Crystal & Symmetry & Case & experimental value & Method & V/N [Å^3/atom] \\
\hline
intermetallic FeCo₂Ni & I4̄m2 & - & - & EAM (force field) & 11.2 \\
InAl₅SbAs₅ & P3m1 & - & - & PBEsol & 24.8 \\
OsO2F4 & P61 & +0.5% biaxial strain in the (0001) plane & - & rVV10 & 13.6 \\
PtTi & P213 & - & PtTi (Pm-3m): volume = 16.26 Å³/atom (diffraction) & r²SCAN & 16.1 \\
ω-titanium & - & - & Ti (P63/mmc): volume = 17.66 Å³/atom (diffraction) & HSE06 & 16.9 \\
intermetallic Ba₃Mg₃In₂Ga & P6̄2m & under biaxial strain of +1% in the (112̄0) plane & - & HSE06 & 33.3 \\
Zr₄IrRh₃As₄ (zirconium iridium rhodium arsenide) & P4̄3m & - & - & PBEsol & 18.4 \\
Zr2MnIr2ZnAl2 & Fmm2 & - & - & GAM & 15.6 \\
Co2NiGa & P4/mmm & - & - & r²SCAN & 11.4 \\
Hf₂Co₃NiSi₄ (hafnium cobalt nickel silicide) & C222 & - & - & PBEsol & 13.0 \\
NaTaO₂ (sodium tantalum oxide) & R3m & - & - & SevenNet-l3i5 (machine-learned potential) & 11.2 \\
Mg₂ZnBN₃ & I4/mmm & - & - & PET-OMAD-S (machine-learned potential) & 10.5 \\